Computed values

Within PET-OMAD-S (machine-learned potential), orthorhombic In2MgGeN4 (Pmm2, orthorhombic) (remark: without LO-TO splitting) is found to have a highest zone-center phonon of 699 cm⁻¹.

Within rev-vdW-DF2, cubic W2CrMn intermetallic (Fm-3m, cubic) is found to have a density of states within about 0.2 eV of the Fermi level of 0.869 states/eV per atom, a mean Fermi velocity of 3.199 10⁵ m/s, an elastic constant C12 of 214.6 GPa and an elastic constant C44 of 111.9 GPa.

Within OFR2, orthorhombic V3TeSe (Cmcm, orthorhombic) (remark: doubtful: it includes the strain energy of another functional's geometry) is found to have a formation energy of -0.40 eV per atom.

orthorhombic Co3GeSi (Cmcm, orthorhombic) was studied in PBEsol, where its density of states within about 0.2 eV of the Fermi level equals 0.583 states/eV per atom, its spin polarisation near the Fermi level equals -7.37 % and its largest spin moment on one atom equals 0.606 μB.

Within LDA, Li2GaMnSe4 (P2/m) (spins alternating (010) planes) is found to have a density of states within about 0.4 eV of the Fermi level of 0.395 states/eV per atom and a largest spin moment on one atom of 3.367 μB.

rhombohedral nickel rhodium fluoride NiRhF6 (R-3, rhombohedral) (same cell size and shape as GeRhF6) was studied in PBEsol, where its mean distance to the nearest neighbour equals 1.945 Å and its mean distance from the Ni site to its 6 nearest neighbours equals 1.956 Å.

Within r²SCAN+D3(BJ), Sn2ZrS4Se2 (C2/m) is found to have a formation energy of -0.89 eV per atom.

Within HSE06, trigonal In3Sc2BN6 (P3m1, trigonal) is found to have a volume of 11.0 Å³ per atom.

Within HSE12s, monoclinic BiFeLaBaO6 (Cm, monoclinic) is found to have a calculated band gap of 0.00 eV.

orthorhombic Sr2CaBi2 intermetallic (Cmc21, orthorhombic) was studied in HSE06, where its calculated smallest direct gap equals 0.780 eV and its hole mass (harmonic mean over directions) equals 0.173 m_e.

Within HSE06+D3, triclinic C6H18N8O6S2 (P-1, triclinic) is found to have a calculated band gap of 4.34 eV.

Within PBEsol, rock-salt NbN (under 1.5 GPa pressure) is found to have a volume of 10.4 Å³ per atom. In the lab, NbN (Fm-3m) at ambient pressure shows a volume of 10.50 Å³/atom (diffraction).

Within PBEsol, rhombohedral indium fluoride InF3 (R-3c, rhombohedral) ((0001) in-plane biaxial strain of -1.5%) is found to have a static dielectric constant of 6.6.

Within r2SCAN, TiFeGa (I4mm) (on the lattice of VFeGa) is found to have a calculated band gap of 0.00 eV.

cubic gold selenide Au2Se (Pn-3m, cubic) was studied in PBEsol (remark: doubtful), where its volume equals 27.8 Å³ per atom.

Within PBEsol, In2Ga3Al2N7 (R3m) is found to have a volume of 12.2 Å³ per atom.

Within evGW0@PBEsol, PSnF7 (P-1) is found to have a calculated band gap of 8.20 eV.

CrPt2Cd (P4/mmm) was studied in r2SCAN, where its volume equals 15.7 Å³ per atom.

Within MACE-MPA-0 (machine-learned potential), cubic MoAg intermetallic (Pm-3m, cubic) is found to have an energy relative to the Pmma structure of 490.3 meV/atom.

Within N12, C6H6Br2N2O (P-1) (on the lattice of C6H6I2N2O) (remark: doubtful) is found to have an electron effective mass of 3.39 electron masses.

Ga2SeTe2 (Imm2) (+0.75% uniaxial strain along [100]) was studied in HSE06, where its longest distance from Te to its first shell of neighbours equals 2.675 Å and its mean transverse strain equals -0.145 %.

Within PBEsol, tetragonal GdLi2Au3 intermetallic (P4/mmm, tetragonal) is found to have a volume of 17.5 Å³ per atom.

Within r2SCAN, triclinic SrSbS4 (P-1, triclinic) (+3% biaxial strain parallel to (001), zero out-of-plane strain) is found to have an electron effective mass of 0.58 electron masses.

triclinic C13H6S12 (P-1, triclinic) (under 0.5 GPa pressure) was studied in LDA, where its hole mass (harmonic mean over directions) equals 1.245 m_e.